Within GGA-PBEsol, Ag2GeWSe6 in R3 is found to have a formation energy from the elements of -0.13 eV atom⁻¹.
Within PBEsol+SOC, YLuAsBi in R3m is found to have a DOS within ~0.2 eV of E_F of 0.212 states/eV per atom and an average Fermi velocity of 6.143 10⁵ m/s.
Ca2TiSnO6 in Pmm2 was studied in rigid-ion Morse (force field) (remark: doubtful; without LO-TO splitting), where its highest Γ-point phonon frequency equals 835 cm^-1.
tungsten diarsenide in C2/m (-0.8% equibiaxial strain in (010)) was studied in r²SCAN, where its DOS within ~0.2 eV of E_F equals 0.377 states/eV per atom.
cobalt monoselenide in P63/mmc (P = 3 GPa) was studied in GGA-PBE, where its frequency of the lowest Γ-point optical mode (negative values denote imaginary frequencies) equals 102.0 cm^-1.
CoAl3 in P4/mmm (uniaxial strain ∥ [100]: +2.4%) was studied in RPBE, where its average volume per atom equals 14.7 Å³ per atom.
Ta2O5 in Pmmn was studied in HSE06@PBE, where its theoretical band-gap energy equals 4.09 eV. Experiment gives Ta2O5 (Amm2) a band gap of 4.0 eV (powder, diffuse reflectance).
ordered W0.5Mo0.5N in P3m1 (-1.6% equibiaxial strain in (0001)) was studied in r²SCAN, where its average volume per atom equals 9.9 Å³ per atom.
Within GGA-PBEsol, Sc4InN5 in I4/m (+2% biaxial strain in the (001) plane, other dimensions held) is found to have an energy difference ΔE with respect to the unstrained lattice of 12.85 meV per atom and a mean biaxial stress (tension positive) of 8.614 GPa.
aluminium trichloride in C2/m (P = 2 GPa) was studied in PBE+D3(BJ), where its maximum distance from Al to its first-shell neighbors equals 2.315 Å and its relative change in volume ΔV/V_0 equals -7.796 %.
In2AlGaO6 in Cm was studied in RPBE, where its average volume per atom equals 13.1 Å³ per atom.
Within rVV10, WMo3Te8 in Pmm2 is found to have an average volume per atom of 26.6 Å³ per atom.
Within r²SCAN, Ni3Fe in P2/m (remark: doubtful: it includes the strain energy of another functional's geometry) is found to have a formation energy from the elements of -0.05 eV atom⁻¹.
Within PBE+U, HfSiN2O in P21 is found to have a theoretical band-gap energy of 3.52 eV.
Within MACE-MPA-0 (machine-learned potential), EuBaHfTiO6 in F-43m (remark: without LO-TO splitting) is found to have a highest Γ-point phonon frequency of 772 cm^-1.
Within GGA-PBE, ordered ZnS0.875Se0.125 in Pm (uniaxial strain ∥ [010]: +1.5%) is found to have an energy difference ΔE with respect to the unstrained lattice of 1.025 meV per atom and a uniaxial stress σ (positive in tension) of 1.176 GPa.
Within SevenNet-0 (machine-learned potential), Sc3In2N5 in I4/mmm is found to have a frequency of the lowest Γ-point optical mode (negative values denote imaginary frequencies) of 90.38 cm^-1.
SnZn4O5 in R3m was studied in MACE-MPA-0 (machine-learned potential), where its formation energy from the elements equals -1.44 eV atom⁻¹.
Within rev-vdW-DF2, Ti2Sn3S5Se5 in P3m1 is found to have a formation energy from the elements of -0.75 eV atom⁻¹.
PbCaSn2O6 in P4/mmm was studied in r2SCAN+rVV10, where its electron effective mass equals 0.28 m_e.
InVTe4 in P-6m2 (spin-paired calculation) was studied in PBE+D3(BJ), where its unit cell dimension a equals 3.751 Å, its lattice constant c equals 12.93 Å, its crystal density equals 7.123 g/cm³ and its mean nearest-neighbour distance equals 2.834 Å.
HfNiGe in F-43m (-2% biaxial strain in the (001) plane) was studied in GGA-PBE, where its frequency of the lowest Γ-point optical mode (negative values denote imaginary frequencies) equals 181.4 cm^-1.
PbHgSSe in P3m1 was studied in GGA-PBE, where its hole effective mass (harmonic mean over directions) equals 0.535 m_e.
ordered Si0.5Ge0.5 in P21/m was studied in CHGNet 0.3.0 (machine-learned potential) (remark: without LO-TO splitting), where its highest Γ-point phonon frequency equals 435 cm^-1. Experimentally, Si0.5Ge0.5 (diamond-type random alloy, Fd-3m) has a highest zone-centre phonon of 490 cm⁻¹ (film, 300 K, Raman scattering).
Nd2Cu9Mn3P7 in Pm was studied in GGA-PBE, where its formation energy from the elements equals -0.45 eV atom⁻¹.
Rb2SeCl3I3 in R3m (at 2 GPa) was studied in r²SCAN, where its theoretical band-gap energy equals 1.22 eV.
A sheet of SnPt2Se3S3 was studied in LDA (VWN), where its theoretical direct gap E_g,dir equals 0.789 eV.
Within HSE, MgPbO3 in R3c (P = 5 GPa) is found to have a theoretical direct gap E_g,dir of 2.262 eV.
Within MACE-MPA-0 (machine-learned potential), cesium triiodogermanate in Pnma is found to have an average volume per atom of 44.1 Å³ per atom. When CsGeI3 (R3m) is measured, the volume is 42.79 Å³/atom (293 K, diffraction).
Within PET-MAD-S 1.6 (machine-learned potential), β-aluminium trifluoride is found to have an average volume per atom of 12.2 Å³ per atom. Experiment gives AlF3 (Cmcm) a volume of 12.36 Å³/atom (diffraction).
HfTaC2 in R-3m was studied in MS2 (remark: doubtful: it includes the strain energy of another functional's geometry), where its formation energy from the elements equals -0.82 eV atom⁻¹.
PbVCSn in P3m1 was studied in GGA-PBEsol, where its formation energy from the elements equals 0.77 eV atom⁻¹.